## As2 Ga3 Se1 in P-3m1, No. 164
MS-B86bl results
density of states within about 0.2 eV of the Fermi energy: 0.362 states/eV per atom

## lithium manganese chloride (Li2MnCl4) in I-4, No. 82, ↑↑ spin arrangement
PBEsol+U results
maximum local spin moment: 4.573 μ_B

## cobalt vanadium silicide (Co2VSi2) in I4/mmm, No. 139
r²SCAN results
mean atomic volume: 12.1 A^3/atom

## Ag2 Ba1 Ge1 S1 Se3 in Cm, No. 8, -0.75% uniaxial deformation along [100]
HSE06 results
calculated band gap: 1.13 eV

## Al2 Ge1 S4 in C2/m, No. 12
PET-MAD-S 1.6 (machine-learned potential) results
bulk modulus B: 66 GPa

## intermetallic CoPt2Ni5 in I4/mmm, No. 139, +1.5% [001] uniaxial strain, lateral dimensions fixed
r²SCAN results
density of states within about 0.2 eV of the Fermi energy: 1.033 states/eV per atom
spin polarisation in the vicinity of the Fermi level: -65.78 %
maximum local spin moment: 2.117 μ_B

## Al3 B1 P4 in Amm2, No. 38
evGW@r2SCAN results
calculated band gap: 1.85 eV

## gadolinium manganese ruthenium germanide (GdMnRuGe2) in I-4m2, No. 119, (001) in-plane biaxial strain of +1%
r²SCAN results
density of states within about 0.2 eV of the Fermi energy: 0.280 states/eV per atom
spin polarisation in the vicinity of the Fermi level: -36.64 %
maximum local spin moment: 6.886 μ_B

## strontium copper oxide (SrCu2O3) in Pmmn, No. 59, biaxially strained by +1.6% in the (010) plane, cell otherwise fixed
PBEsol results
calculated band gap: 0.00 eV

## Ag2 S3 Si1 in P21/c, No. 14
GW (G₀W₀@r2SCAN) results
calculated band gap: 2.50 eV

## tetragonal PdF2, rutile-type starting structure
vdW-DF2 results
formation energy from the elements: -1.40 eV/atom
lab value: formation enthalpy -495 kJ/mol (at 298 K, by solution calorimetry)

## Ca2Ni2O5 in P4/mmm, +2.4% biaxial strain in the (110) plane
HSEsol results
remark: doubtful
calculated smallest direct gap: 0.794 eV

## As1 Bi1 Fe2 N1 Sr2 in Cm, No. 8
PBEsol results
formation energy from the elements: -0.58 eV/atom

## cobalt nickel vanadium antimonide (CoNiV2Sb4) in P-3m1, No. 164, (0001) in-plane biaxial strain of +1.5%
r²SCAN results
remark: doubtful: the average over energy may be far from the value at the Fermi level itself, and can even change the other way
density of states within about 0.2 eV of the Fermi energy: 0.772 states/eV per atom

## Al1 In1 O6 Si2 in P312, No. 149
HSE03 results
electron band mass: 0.52 m₀

## lanthanum zirconium oxide (La2Zr2O7) in Fd-3m, No. 227, biaxially strained by +2.4% in the (111) plane, cell otherwise fixed
PBEsol results
remark: doubtful
orientationally averaged effective hole mass (harmonic average): 0.875 m₀

## Au7Ge in Fm-3m
PET-OMAD-S (machine-learned potential) results
mean atomic volume: 17.1 A^3/atom

## O′3-type Na3SbCo2O6, magnetic ordering: 120° spiral
PBEsol results
density of states within about 0.4 eV of the Fermi energy: 0.481 states/eV per atom
maximum local spin moment: 2.549 μ_B
E − E(parallel-spin start): -1.129 meV per Co atom
lab value: Na3SbCo2O6 (C2/m): ordered moment 1.79 μB (for Co, 1.5 K, neutron powder diffraction)

## magnesium cobalt nickel oxide (MgCoNi3O8) in R-3m, No. 166, (11-20) in-plane biaxial strain of +3%
HSE06 results
mean biaxial stress (tension positive): 6.229 GPa

## chromium titanium molybdenum nitride (CrTi2MoN4) in R3m, No. 160, keeping the CrTi2ZrN4 lattice
r²SCAN results
remark: doubtful
magnetic moment: 0.24 μB per atom

## hafnium tin platinum sulfide (HfSn2PtS8) in P2/m, No. 10
r2SCAN+D3(BJ) results
mean bond length between the S site and its 3 nearest neighbours: 2.520 Å

## Mg6SnO8 in Fm-3m, +1.5% biaxial strain in the (001) plane
PBEsol results
remark: doubtful
orientationally averaged effective hole mass (harmonic average): 1.520 m₀

## Pb4 S2 Se1 Te1 in R3m, No. 160
PET-OMat-S (machine-learned potential) results
mean atomic volume: 29.7 A^3/atom

## Al1 Fe2 In1 Rh2 Ti2 in P-4m2, No. 115
PBEsol results
remark: without LO-TO splitting
top zone-centre optical mode: 363 cm^-1

## CaC4O4 in I41/amd
PBEsol results
electron band mass: 2.16 m₀

## titanium niobium chromium nitride (Ti2Nb2CrN5) in R-3m, No. 166, ordered, space group R-3m, 43% unlike pairs
PBEsol+DMFT results
calculated band gap: 0.00 eV

## cesium copper arsenide (CsCuAs) in C2/m, No. 12, (100) in-plane biaxial strain of -1%
r²SCAN results
remark: doubtful: the k-mesh, or the interpolation on it, may be too coarse
average nearest-neighbour interatomic distance: 2.717 Å
shortest Cu–neighbor distance in the first coordination shell: 2.309 Å
first-shell Cu bond distance (max.): 2.499 Å

## intermetallic Ti2Cr in I4/mmm, No. 139, (001) in-plane biaxial strain of +3%
LDA results
density of states within about 0.2 eV of the Fermi energy: 1.793 states/eV per atom
average Fermi velocity: 2.373 10⁵ m/s
energy relative to the unstrained structure: 17.34 meV atom⁻¹
mean biaxial stress (tension positive): 6.654 GPa

## intermetallic RuTi4Al5 in P4/mmm, No. 123
HSE06 results
bulk modulus B: 130 GPa

## BeCP2 in I-42d
LAK results
calculated band gap: 1.24 eV

## rubidium iron fluoride (Rb2FeF5) in P4/mmm, No. 123, +3% uniaxial deformation along [001]
PBEsol results
mean atomic volume: 19.1 A^3/atom
lab value: unstrained Rb2FeF5 (Pnma): volume 16.48 Å³/atom (diffraction)

## Hg2SnGeP4 in I-4
HSE06 results
mean atomic volume: 23.8 A^3/atom